DFT results

Formula	Space group	Case	Method	Volume [Å³/atom]	lab value
famatinite (Cu3SbS4)	-	-	r²SCAN	19	volume = 19.49 Å³/atom (diffraction)
double perovskite Sr2CaTeO6	-	-	r²SCAN	14	volume = 13.91 Å³/atom (diffraction)
Li2OsO5	C2	-	r2SCAN+rVV10	11	-
RaNiSi	#62	-	r²SCAN	26	-
RbPbF3	R3c	-	r²SCAN	21	-
LaInS3	Pnma	-	r²SCAN	22	-
Rb2NbVO6	#26	-	r²SCAN	18	-
TlPbOF	#129	-	r2SCAN+rVV10	21	-
Ba3Ga2Al6	#139	-	GGA-PBE	26	-
Li3OCl	#221	-	r2SCAN+rVV10	11	-
BaPd	#63	-	GGA-PBE	31	-
NbCoGa5	P4/mmm	-	r²SCAN	15	-
CaCo2Al4Si3	#164	-	r²SCAN	17	-
Th4Co4Ge12H	#8	no spin	r²SCAN	18	-
TlAlS2	#12	-	HSE	28	-
CsPd3Pb5	#191	no spin	r2SCAN+rVV10	28	-
LuAlO3	#161	-	r2SCAN+rVV10	10	-
CaZn2P2	#164	-	r2SCAN+rVV10	19	volume = 19.31 Å³/atom (diffraction)
LuPt2Si2	#129	-	r²SCAN	17	LuPt2Si2 (I4/mmm): volume = 16.67 Å³/atom (diffraction)
LaAcPtGe	Amm2	-	r²SCAN	28	-
W2CO2	#187	-	r²SCAN	11	-
LaCu5	#63	-	r²SCAN	16	-
Bi3ReO8	I213	-	r²SCAN	16	-
CsLaOs4P4	#123	-	GGA-PBE	21	-
La2Pt	#62	-	r²SCAN	32	-
Na3MoO4Br	#129	-	r2SCAN+U	17	-
Na2MoO4	#122	-	r²SCAN	17	Na2MoO4 (Fd-3m): volume = 13.50 Å³/atom (298 K, diffraction)
Hg2Nb2O7	Fd-3m	-	r²SCAN	13	-
BaTh4Co4	#59	-	r2SCAN+rVV10	24	-
RbLi3Pt6	P-62m	-	GGA-PBE	20	-
LaOsGe	#129	-	r²SCAN	22	-
rock-salt YSb	#225	-	r²SCAN	30	volume = 29.28 Å³/atom (diffraction)